DFT results

Formula; Symmetry; System; Method; Result; measured
WMoN4; P-6m2, No. 187; -; r2SCAN; "calculated density 9.82 g/cm3; decomposition energy ΔE_d (compound minus competing phases) 69 meV atom⁻¹; cohesive energy per atom 5.84 eV/atom"; -
MgMnMo3O8; P63mc; -; HSE06; volume per atom 11.2 Å3/atom; -
TiTaRu4AlSi; P4/mmm, No. 123; -; HSE06; magnetic moment per atom 0.00 μB/atom; -
AcBr3; R-3c, No. 167; -; r2SCAN, without spin-orbit coupling, over all directions; effective mass of electrons 0.92 mₑ; -
AlNOF4; Pbcm, No. 57; -; HSE06; calculated direct band gap 4.82 eV; -
Bi4Ta18O13; P4/mmm, No. 123; -; r2SCAN; "calculated density 13.03 g/cm3; decomposition energy ΔE_d (compound minus competing phases) 92 meV atom⁻¹; cohesive energy per atom 6.94 eV/atom; N(E_F) 0.35 per eV per atom"; -
Cu4Mn13Al11Te32; P-4; -; r2SCAN+rVV10, at 300 K with vibrations; phonon-corrected volume V at 300 K from the r2SCAN meta-GGA 30.18 Å3/atom; -
K3Cu5Se5; C2221, No. 20; (101) facet; r2SCAN+rVV10; E_surf 0.32 J/m²; -
LuTiTaO6; Pna21, No. 33; -; HSE06; "calculated direct band gap 4.95 eV; calculated density 8.07 g/cm3; decomposition energy ΔE_d (compound minus competing phases) 2 meV atom⁻¹"; -
HfZrOsPdSb2; R3m, No. 160; (11-20) facet; PBEsol; work function φ 4.11 eV; -
PbZrS3; Pnma; temperature: 600, bands: hse06, carriers: electrons, doping: 19; r2SCAN's bands fitted to HSE06's (with spin-orbit coupling); E_CBM − E_VBM of the bands used (HSE06+SOC) 1.41 eV; -
LiAsP2S6; R3, No. 146; (0001) facet; r2SCAN; E_surf 0.03 J/m²; -
LiGaAlAsTe2; Cmc21, No. 36; bands: hse06, direction: fastest, kelvin: 300, field: 100, length: 50; ensemble Monte Carlo (on r2SCAN's valleys corrected by HSE06); "electron peak velocity v_peak 1.16 10⁷ cm/s; electric field to reach 90% of the maximum electron drift velocity 14 kV/cm; electron velocity roll-off from the peak field E_p to 2E_p 15 %; electron v_d (100 kV/cm) 0.94 10⁷ cm/s; average energy per electron in an electric field of 100 kV/cm 0.287 eV; mean electron velocity over the first 50 nm of travel (E = 100 kV/cm) 1.47 10⁷ cm/s"; -
HoV6Sn6; P6/mmm; -; r2SCAN; volume per atom 18.4 Å3/atom; -
K2FeO4; Pnma; -; r2SCAN+U; formation enthalpy -1.40 eV/atom; formation enthalpy -1027 kJ/mol
Si7C; P-43m, No. 215; -; r2SCAN; formation enthalpy 0.19 eV/atom; -
La4Tl3; R-3, No. 148; -; r2SCAN; bulk modulus K 41 GPa; -
NdMoN3; Pna21, No. 33; -; r2SCAN; "rigidity modulus 70 GPa; Young's modulus 183 GPa"; -
InGa5S8; Cc, No. 9; -; r2SCAN+rVV10; volume per atom 22.7 Å3/atom; -
Nb3TeIBr3Cl3; P-3m1, No. 164; -; r2SCAN+rVV10; "rigidity modulus 15 GPa; Young's modulus 37 GPa"; -
2H-MoTe2; -; -; r2SCAN+rVV10, harmonic; "lowest phonon frequency at cell-doubling wave vectors from r2SCAN (negative values denote imaginary modes) 17 cm-1; highest optical phonon frequency at the Gamma point calculated with r2SCAN without LO/TO splitting 293 cm-1; r2SCAN wavenumber of the lowest Γ-point optical phonon (negative when imaginary) 24 cm-1; avg. phonon freq. (DFT, r2SCAN) 159 cm-1; zero-point energy (ZPE) calculated with r2SCAN 29.6 meV atom⁻¹; ω_upper/ω_lower of the lowest phonon gap (r2SCAN, 1 if none) 1.25"; highest zone-centre phonon 290 cm⁻¹ (micro-Raman)
Sr4Cu2O7; C2/m, No. 12; temperature: 300; HSE06; lattice part of the thermal conductivity parallel to c at 300 K (Boltzmann transport theory, HSE06 hybrid DFT) 2.43 W/m-K; -
Cu3Mg4Hg4Ga3Te14; C222, No. 21; -; r2SCAN; bulk modulus K 44 GPa; -
Zr7N; R-3, No. 148; -; r2SCAN; bulk modulus K 103 GPa; -
GaGeSe; P3m1; -; r2SCAN+D4; bulk modulus K 36 GPa; -
InSiTe3; R-3, No. 148; -; HSE06+D3; volume per atom 28.9 Å3/atom; -
Y2BiO; P4/nmm, No. 129; -; r2SCAN; r2SCAN resistivity of a square wire of width 8 nm at 300 K 44.6 micro-ohm cm; -
Cs3CuSiTe4; P212121, No. 19; temperature: 300; Boltzmann equation in PET-MAD, on a structure that the potential relaxed and DFT didn't; "isotropic average of the lattice thermal conductivity κ_l at 300 K from MLP-based BTE calculations 0.25 W/m-K; maximum directional lattice thermal conductivity κ_lat at T = 300 K (BTE with MLIP force constants) 0.27 W/m-K; lowest principal lattice thermal conductivity (LTC) at 300 K from a phonon BTE calculation with a machine learning potential (MLP) 0.23 W/m-K; κ_L anisotropy (max/min) at 300 K from the phonon BTE with an ML potential 1.16; average lattice thermal conductivity without isotope scattering at 300 K from the Boltzmann transport equation with a machine-learned interatomic potential 0.25 W/m-K; mean ratio of phonon linewidth to phonon frequency at 300 K from the Boltzmann equation with MLIP force constants 5.45 %"; -
Cs2HfWB2O9; Pna21, No. 33; -; r2SCAN, of the electrons alone, at long wavelengths; "Δn 0.018; index of refraction 1.640"; -
Ta4W7O31; Cm, No. 8; -; r2SCAN; "calculated density 7.14 g/cm3; decomposition energy ΔE_d (compound minus competing phases) 25 meV atom⁻¹; cohesive energy per atom 6.73 eV/atom"; -
In5Ge5Si5AsP4; Pmn21, No. 31; -; r2SCAN+rVV10; "lowest zone-center optical phonon frequency 39 cm-1; highest Γ-point phonon frequency including LO–TO splitting 463 cm-1; inverse effective dielectric constant (1/ε_∞ − 1/ε_0) 0.0098"; -
Li15Mg9Pd11AgSn12; P3m1, No. 156; wavelength: 633, thickness: 10; r2SCAN+rVV10, from the optical spectrum; free-carrier plasma frequency ω_p 5.87 eV; -